formula & symmetry & case & experiment & method & result \\
\hline
rhombohedral Cu1 La1 O3 & No. 167 & - & a = 5.499, c = 13.217 Å (diffraction) & r²SCAN & unit-cell edge length a 5.489 Å; c 13.17 Å \\
Co2PtSi2 & - & (100) film, about 13 Å thick (on the ordered crystal's own axes) & - & GGA-PBEsol & unit-cell edge length a 2.660 Å; unit-cell parameter b 6.599 Å; mean nearest-neighbour distance 2.341 Å; vertical distance between the top and bottom atoms 11.78 Å \\
cubic Ca1 La2 O4 & No. 227 & - & - & GGA-PBEsol & unit-cell edge length a 10.07 Å \\
hexagonal Mo1 Nb2 S8 V1 & No. 187 & - & - & r2SCAN+D3(BJ) & unit-cell edge length a 3.257 Å; c 24.38 Å \\
tetradymite (Bi₂Te₂S) & No. 166 & - & a = 4.238, c = 29.589 Å (tetradymite) & HSE06+D3 & unit-cell edge length a 4.235 Å; c 30.36 Å \\
rhombohedral Am1 Sb1 & No. 166 & Y atom occupying an Am lattice site (YAm), 1-in-14 replacement & - & GGA-PBEsol & unit-cell edge length a 4.371 Å; c 10.87 Å; avg. dopant–NN distance (6 neighbors) 3.091 Å; lattice volume change on a per-atom basis -0.393 % \\
Ag2ZnSnS4 & I-42m & Mn substituting for Sn, 1 in 4 & - & r²SCAN & unit-cell edge length a 5.485 Å; c 11.93 Å; avg. dopant–NN distance (4 neighbors) 2.283 Å; lattice volume change on a per-atom basis -2.021 % \\
tetragonal Al4 Mg1 Pd3 Y2 & No. 115 & - & - & r²SCAN & unit-cell edge length a 4.112 Å; c 11.27 Å \\
tetragonal F1 H1 Sr1 & No. 129 & - & - & HSE & unit-cell edge length a 4.130 Å; c 5.837 Å; D_calc 3.591 g/cm^3; mean nearest-neighbour distance 2.524 Å; shortest interatomic distance d_min 2.516 Å \\
Sc4PtZn2Ga & R-3m & Ti substituting for Sc (8-fold site), 1 in 16 & - & r²SCAN & unit-cell edge length a 4.669 Å; c 22.90 Å; avg. dopant–NN distance (8 neighbors) 2.767 Å; lattice volume change on a per-atom basis -0.958 % \\
monoclinic Al8 Mo3 & No. 12 & Ga atom occupying an Al lattice site (GaAl) (site 4 of 4), 1-in-24 replacement & - & r²SCAN & unit-cell edge length a 9.179 Å; unit-cell parameter b 3.632 Å; c 10.03 Å; avg. dopant–NN distance (12 neighbors) 2.759 Å; lattice volume change on a per-atom basis 0.076 % \\
A15 Mo3Ge & Pm-3n & W substituting for Mo, 8.33% W & - & r²SCAN & unit-cell edge length a 4.936 Å; avg. dopant–NN distance (14 neighbors) 2.866 Å; lattice volume change on a per-atom basis 0.078 % \\
tetragonal ordered ZnGe₀.₅Si₀.₅P₂ & No. 82 & B atom occupying a Si lattice site (BSi), 1-in-4 replacement & - & r²SCAN & unit-cell edge length a 5.356 Å; c 10.52 Å; avg. dopant–NN distance (4 neighbors) 2.029 Å; lattice volume change on a per-atom basis -2.650 % \\
MgZrTa2O8 & P2 & - & - & HSE & unit-cell edge length a 4.797 Å; unit-cell parameter b 5.700 Å; c 5.093 Å \\
rhombohedral Sb1 Se3 Te4 Y8 & No. 166 & - & - & r²SCAN & unit-cell edge length a 8.483 Å; c 21.12 Å \\
tetragonal ordered Mg₀.₄Cd₀.₆S₀.₈Te₀.₂ & No. 119 & Ag atom occupying a Cd lattice site (AgCd) (next to 4 S), 1-in-15 replacement & - & r²SCAN & unit-cell edge length a 4.181 Å; c 29.63 Å; avg. dopant–NN distance (4 neighbors) 2.576 Å; lattice volume change on a per-atom basis -0.260 % \\
NaCl-type InAs & - & Bi atom occupying an As lattice site (BiAs), 1-in-16 replacement & - & r²SCAN & unit-cell edge length a 5.727 Å; avg. dopant–NN distance (6 neighbors) 3.021 Å; lattice volume change on a per-atom basis 2.274 % \\
LiTl2SbCl6 & C2/m & - & - & HSE & unit-cell edge length a 12.66 Å; unit-cell parameter b 7.334 Å; c 7.406 Å \\
tetragonal Ba2 Bi5 Ga1 & No. 107 & Sb atom occupying a Bi lattice site (SbBi) (12-fold site), 1-in-20 replacement & - & GGA-PBEsol & unit-cell edge length a 6.947 Å; c 10.73 Å; avg. dopant–NN distance (12 neighbors) 3.730 Å; lattice volume change on a per-atom basis 1.252 % \\
In2 Sb4 Se4 Te5 & - & isolated sheet & - & r²SCAN & unit-cell edge length a 4.141 Å; unit-cell parameter b 22.01 Å; vertical distance between the top and bottom atoms 7.217 Å \\
A15 V3Sb & Pm-3n & In substituting for Sb, 1 in 8 & - & r²SCAN & unit-cell edge length a 4.911 Å; avg. dopant–NN distance (12 neighbors) 2.761 Å; lattice volume change on a per-atom basis 0.366 % \\
chalcopyrite AgAlTe₂ & - & Li atom occupying an Al lattice site (LiAl), 1-in-8 replacement & - & r²SCAN & unit-cell edge length a 6.306 Å; c 12.36 Å; avg. dopant–NN distance (4 neighbors) 2.707 Å; lattice volume change on a per-atom basis -0.097 % \\
YbPt5 & P6/mmm & - & - & r²SCAN & unit-cell edge length a 5.317 Å; c 4.391 Å; D_calc 17.74 g/cm^3; mean nearest-neighbour distance 2.734 Å; average nearest-neighbor distance around Pt (CN = 6) 2.671 Å \\
rhombohedral Ag1 As1 O3 & No. 148 & - & - & r²SCAN & unit-cell edge length a 4.899 Å; c 17.20 Å \\
orthorhombic Ca1 In2 Ni1 & No. 63 & - & - & r²SCAN & unit-cell edge length a 4.310 Å; unit-cell parameter b 10.48 Å; c 7.551 Å; D_calc 6.396 g/cm^3; mean nearest-neighbour distance 2.724 Å; shortest interatomic distance d_min 2.660 Å \\
Ba2In2Bi2P & C2/m & Si substituting for Bi, 1 in 8 & - & r²SCAN & unit-cell edge length a 13.15 Å; unit-cell parameter b 4.349 Å; c 8.591 Å; avg. dopant–NN distance (5 neighbors) 3.050 Å; lattice volume change on a per-atom basis -1.802 % \\
tetragonal Mn1 Te4 Zn3 & No. 111 & Bi atom occupying a Te lattice site (BiTe), 1-in-16 replacement & - & GGA-PBEsol & unit-cell edge length a 6.090 Å; c 6.117 Å; avg. dopant–NN distance (4 neighbors) 2.681 Å; lattice volume change on a per-atom basis 0.176 % \\
Zr4InGe & P4/mcc & Cd substituting for In, 12.5% Cd & - & r²SCAN & unit-cell edge length a 6.811 Å; c 5.549 Å; avg. dopant–NN distance (10 neighbors) 2.964 Å; lattice volume change on a per-atom basis -0.091 % \\
half-Heusler TiNiGe & F-43m & - & TiNiGe (NiTiSi type, Pnma): density 7.11 g/cm³ (293 K, X-ray density, X-ray diffraction) & r²SCAN & unit-cell edge length a 5.619 Å; D_calc 6.710 g/cm^3; mean nearest-neighbour distance 2.433 Å; shortest interatomic distance d_min 2.433 Å \\
Sn3SiO8 & Immm & In substituting for Sn (site 1 of 2), 1 in 9 & - & r²SCAN & unit-cell edge length a 6.172 Å; unit-cell parameter b 6.538 Å; c 6.588 Å; avg. dopant–NN distance (6 neighbors) 2.127 Å; lattice volume change on a per-atom basis 0.990 % \\
BaAg6In6 & C2/m & - & - & r²SCAN & unit-cell edge length a 11.47 Å; unit-cell parameter b 9.985 Å; c 5.801 Å \\
orthorhombic Ba1 P1 Pt2 & No. 70 & - & - & r²SCAN & unit-cell edge length a 7.423 Å; unit-cell parameter b 7.425 Å; c 15.19 Å; D_calc 8.861 g/cm^3; mean nearest-neighbour distance 2.605 Å; average nearest-neighbor distance around P (CN = 4) 2.308 Å \\